First-principles data

We ran r²SCAN on ThTi2O6 in C2/c (ε_[010] = -1%, uniaxial) and found that its mean atomic volume is 12 Å3/atom. Measurements on unstrained ThTi2O6 (C2/c) find a volume of 12.11 Å³/atom (diffraction). When YLuO3 in P3m1 is calculated with PBE, the mean atomic volume is 13 Å3/atom. We ran PBE on ErNi4B in P6/mmm and found that its mean atomic volume is 12 Å3/atom. When TiCr3Al2C2 in P3m1 (+1.2% uniaxial strain along [11-20]) is calculated with PBEsol, the mean atomic volume is 11 Å3/atom. When sulvanite Cu3NbS4 in P-43m is calculated with AM05+U, the mean atomic volume is 20 Å3/atom. Experiment gives Cu3NbS4 (P-43m) a volume of 20.80 Å³/atom (294 K, diffraction). We ran MACE-MPA-0 (machine-learned potential) on ZnCdTe2 in R3m and found that its mean atomic volume is 33 Å3/atom. When Li3Ag3SbAs in P3m1 is calculated with PBE, the mean atomic volume is 19 Å3/atom. When Cd5S4Te in I-4m2 is calculated with PET-OMat-S (machine-learned potential), the mean atomic volume is 28 Å3/atom. When Fe in I4/mmm ((001) plane strained biaxially by +2%) is calculated with MACE-MPA-0 (machine-learned potential), the mean atomic volume is 11 Å3/atom. In experiments on unstrained Fe (Im-3m), the volume is 11.77 Å³/atom (300 K, diffraction). We ran PBEsol on Pd2Ni5 in C2/m (magnetic ordering: ferromagnetic) and found that its mean atomic volume is 12 Å3/atom. We ran PBEsol on Mn2Fe3Co3 in Pmm2 (ε_[100] = +3.6%, uniaxial) (remark: doubtful) and found that its mean atomic volume is 10 Å3/atom. When V2PBr in Amm2 (pressure: 2.5 GPa) is calculated with PBE, the mean atomic volume is 19 Å3/atom. We ran RPBE on löllingite-type RuAs2 (ε_[010] = +1.5%, uniaxial) and found that its mean atomic volume is 18 Å3/atom. In experiments on unstrained RuAs2 (Pnnm), the volume is 16.61 Å³/atom (diffraction). When Co in I4/mmm is calculated with MACE-MPA-0 (machine-learned potential), the mean atomic volume is 11 Å3/atom. In the lab, Co (Fm-3m) shows a volume of 11.17 Å³/atom (diffraction). When La2Se2HI in Pmm2 ((100) plane strained biaxially by -1%) is calculated with PBEsol, the mean atomic volume is 26 Å3/atom. We ran PBE on NbSbO5 in Cc ((001) plane strained biaxially by -1.6%) and found that its mean atomic volume is 12 Å3/atom.